Simulation summary

With HSE06, we obtain for intermetallic TiTa<sub>2</sub>Ru (Immm) a ΔH<sub>f</sub> of -0.44 eV per atom.
Calculations on intermetallic TiV<sub>5</sub>Sn<sub>2</sub> (P-4m2) with PET-OMat-S (machine-learned potential) yield a c<sub>44</sub> of 17.28 GPa, a Poisson's ratio (Hill) of 0.404, a polycrystalline P-wave velocity of 4.840 km/s, an isotropic aggregate V<sub>S</sub> of 1.940 km/s and a θ<sub>D</sub>^el of 261.0 K.
With HSE06, we obtain for SrCaRh2Zn (Imm2) a computed band gap of 0.00 eV.
Calculations on SnSi<sub>5</sub> (tin silicide) (P3m1) with HSE06 yield a computed band gap of 0.58 eV.
With HSE06, we obtain for MoSiGe (P3<sub>2</sub>12) (biaxially strained by +1.5% in the (0001) plane, cell otherwise fixed) (remark: without LO-TO splitting) a highest phonon wavenumber at q = 0 (without LO–TO splitting) of 361 1/cm.
With PBEsol, we obtain for Cd<sub>6</sub>Se<sub>3</sub>STe<sub>2</sub> (C2) a hole effective mass (harmonic mean over directions) of 0.135 m_0, a G<sub>VRH</sub> of 15.01 GPa, a modulus of elasticity (Hill average) of 40.87 GPa, a frequency of the highest optical mode at Γ in the computed cell of 252.8 1/cm, an E<sub>mix</sub> (ref. Cd<sub>3</sub>Se<sub>2</sub>Te and Cd<sub>3</sub>S<sub>2</sub>Te, both I-4m2) of 1.023 meV per atom and a Poisson's ratio (Hill) of 0.362.
Experiment gives unstrained HfPtSi (Pnma) a volume of 15.91 Å³/atom (diffraction). Calculations on HfPtSi (hafnium platinum silicide) (F-43m) (+2% [001] uniaxial strain) with r2SCAN yield a volume of 18.7 A^3/atom.
In the lab, MnNi3 (Pm-3m) shows an ordered moment of 3.2 μB (for Mn, ordered alloy). Calculations on Cu3Au-type MnNi<sub>3</sub> with HSE06 yield a density of electronic states g(E) within roughly 0.2 eV on either side of the Fermi level of 0.305 states/eV per atom, a spin polarization ratio near the Fermi energy of -22.28 % and a maximum site-projected spin moment of 3.945 Bohr magnetons.
Calculations on Ga2PBi (P3m1) with r2SCAN yield a theoretical density of 6.117 g/cm3, a mean NN distance of 2.468 angstrom, a lattice parameter a of 4.150 angstrom, a lattice constant c of 6.905 angstrom and a mean Bi-site bond distance (CN = 4) of 2.669 angstrom.
Calculations on MgRu<sub>2</sub>Ge<sub>2</sub> (magnesium ruthenium germanide) (I4/mmm) with HSE06 (remark: without LO-TO splitting) yield a highest phonon wavenumber at q = 0 (without LO–TO splitting) of 303 1/cm.
Calculations on CaSrGaSi (calcium strontium gallium silicide) (Amm2) with mBEEF (remark: doubtful: it includes the strain energy of another functional's geometry) yield a ΔH<sub>f</sub> of -0.48 eV per atom.
Measurements on Co2Si (α (orthorhombic), Pnma) find a density of 7.42 g/cm³. With r2SCAN, we obtain for Co<sub>2</sub>Si (dicobalt silicide) (P-62m) a lattice parameter a of 5.773 angstrom, a lattice constant c of 3.447 angstrom, a theoretical density of 7.307 g/cm3 and a mean NN distance of 2.259 angstrom.
With HSE06, we obtain for ordered SrSe<sub>0.5</sub>Te<sub>0.5</sub> (P4/nmm) a computed band gap of 2.53 eV.
Calculations on Hf2WPt (Fm-3m) with HSE06 yield a computed band gap of 0.00 eV.
With r2SCAN, we obtain for TlIn<sub>4</sub>Cl<sub>2</sub>Br<sub>3</sub> (C2/m) a one-third of the trace of the high-frequency dielectric tensor of 5.347 and a direction-averaged n(0) of 2.312.
Calculations on MoGeAs (P4/nmm) with PBEsol yield a density of electronic states g(E) within roughly 0.2 eV on either side of the Fermi level of 0.759 states/eV per atom, a direction-averaged Drude plasma frequency of 3.812 eV, an ab-plane unscreened plasma frequency of 4.066 eV, a c-axis Drude plasma frequency of 3.245 eV, a directionally averaged resistivity–mean free path product of 12.04 10⁻¹⁶ Ω m² and a product of resistivity and electron mean free path in the ab plane of 10.71 10⁻¹⁶ Ω m².